cubic cesium lead bromide / LDA (VWN) / mh* (harmonic average over directions): 0.170 m0 [lab value: CsPbBr3 (Pnma): hole mass 0.26 m_e (angle-resolved photoelectron spectroscopy)]
cubic Si3N4 (silicon nitride) in I-43d, using the Ge3N4 cell parameters / PBE / bulk modulus K: 115 GPa [lab value: unstrained Si3N4 (phase not stated): bulk modulus 235 GPa (ceramic)]
1T-hafnium diselenide in P-3m1, at 2 GPa / B3LYP / theoretical energy gap: 1.44 eV [lab value: HfSe2 (P-3m1) at ambient pressure: band gap 1.1 eV]
rhombohedral InF3 (indium fluoride) in R-3c / PBEsol / V/N: 15.0 Å3/atom [lab value: volume 15.19 Å³/atom (diffraction)]
alpha-cobalt in P6_3/mmc / PBEsol (remark: without LO-TO splitting) / top zone-centre optical mode: 267 cm^-1
rhombohedral Cu3TeS3Cl in R3m, (0001) biaxial strain, ε = -1.6% / PBE (remark: without LO-TO splitting) / top zone-centre optical mode: 347 cm^-1 [lab value: unstrained Cu3TeS3Cl (R3m): highest zone-centre phonon 359 cm⁻¹ (powder, Raman)]
orthorhombic B2NSb in Cmm2 / r2SCAN / electronic DOS in a window of about ±0.2 eV centered on the Fermi energy: 0.226 states/eV per atom / mean magnitude of the group velocity on the Fermi surface: 6.229 10⁵ m/s
alpha-tungsten diphosphide / r2SCAN / shortest W–X distance (X in the first shell): 2.466 angstrom / longest center-to-vertex distance in the W coordination polyhedron: 3.191 angstrom
KLiSO4 in P63 / PBEsol+D3 / theoretical energy gap: 5.50 eV
orthorhombic Sn2InCuO6 in Pmm2, uniaxial strain ε = +2.4% along [001] / PBEsol / electronic DOS in a window of about ±0.2 eV centered on the Fermi energy: 0.232 states/eV per atom / spin polarization ratio near the Fermi energy: -74.53 % / largest atomic spin magnetic moment: 0.184 Bohr magnetons / energy difference ΔE with respect to the unstrained lattice: 2.331 meV atom⁻¹ / uniaxial tensile stress (negative in compression): 2.272 GPa
Hg3Zn in Pm-3m / r2SCAN (remark: doubtful: it includes the strain energy of another functional's geometry) / heat of formation: 0.18 eV atom⁻¹
trigonal Zn3CdS4 in P3m1 / HSE06@PBE / theoretical energy gap: 2.51 eV [lab value: Cd0.25Zn0.75S (alloy, P63mc): band gap 3.2 eV (film, optical absorption)]
tetragonal BVO4 in I-4, uniaxial strain ε = +0.8% along [110] / PBEsol (remark: without LO-TO splitting) / top zone-centre optical mode: 1083 cm^-1
tetragonal MoRuHfN3 in I4mm, at 16 GPa / r2SCAN+rVV10 / electronic DOS in a window of about ±0.2 eV centered on the Fermi energy: 0.577 states/eV per atom
NbMo2WSe8 in Pmm2, +1.5% biaxial strain in the (010) plane, other dimensions held / LDA / electronic DOS in a window of about ±0.4 eV centered on the Fermi energy: 0.337 states/eV per atom
InMn2AlSn2 in P4mm, spins alternating (100) planes / LDA / net spin moment: 0.00 μB per atom
AgCu5Al2 in Amm2 / PBEsol / theoretical energy gap: 0.00 eV
monoclinic FeCo in C2/m, uniaxial strain ε = +3% along [010] / PBE / net spin moment: 2.18 μB per atom [lab value: unstrained FeCo (CuZn type, Pm-3m): saturation moment per atom 2.35 μB (0 K, ordered state)]
cubic PtZrGe in F-43m / HSEsol / theoretical smallest valence-to-conduction band gap at the same k-point: 2.464 eV
NaLiMn3O6 in C2 / PBEsol (remark: doubtful: the gap is so narrow that the bands may be inverted) / mh* (harmonic average over directions): 5.353 m0
CuAlO2 in P4/mmm / r2SCAN+D3(BJ) (remark: doubtful: it includes the strain energy of another functional's geometry) / heat of formation: -1.45 eV atom⁻¹
Na2Zn2CSe in P4mm, -1.5% uniaxial strain along [110] / PBEsol / energy difference ΔE with respect to the unstrained lattice: 1.105 meV atom⁻¹ / uniaxial tensile stress (negative in compression): -1.342 GPa
cubic CoAl3 in Pm-3m / LDA / electronic DOS in a window of about ±0.2 eV centered on the Fermi energy: 0.377 states/eV per atom
spinel CdIn2O4 in Fd-3m, +1.5% uniaxial strain along [110] / PBE0@PBE / theoretical energy gap: 2.94 eV
TiZrSnS6, 2D sheet / PBE / theoretical energy gap: 0.54 eV
monoclinic SnGe2STe2 in Cm, uniaxial strain ε = +2% along [010] / PBE / longest center-to-vertex distance in the Sn coordination polyhedron: 3.361 angstrom / average transverse strain: -0.619 %
MgZnHf2O6 in Pmc21 / r2SCAN / theoretical smallest valence-to-conduction band gap at the same k-point: 4.177 eV
rhombohedral SiGe in R3m, (0001) biaxial strain, ε = -0.5% / PET-MAD-S 1.6 (machine-learned potential) / energy difference ΔE with respect to the unstrained lattice: 0.623 meV atom⁻¹ / mean in-plane normal stress in the tension-positive convention: -0.919 GPa
tetragonal NbHfN2 in P4/mmm / LDA / second-order elastic constant C33: 703.8 GPa / second-order elastic constant C44: 115.8 GPa / ν_VRH: 0.286 / polycrystalline longitudinal elastic wave velocity vl: 6.865 km/s / polycrystalline transverse sound velocity: 3.756 km/s / Debye temperature (elastic): 565.4 K
tetragonal InPdAu2 in P4/mmm / PBEsol / lowest optical phonon frequency at Γ (imaginary shown as negative): 76.82 cm^-1
hexagonal hafnium diboride, at 16 GPa / PBE / electronic DOS in a window of about ±0.2 eV centered on the Fermi energy: 0.095 states/eV per atom
tetragonal Pd2LaP2 in I4/mmm / revPBE / electronic DOS in a window of about ±0.2 eV centered on the Fermi energy: 0.312 states/eV per atom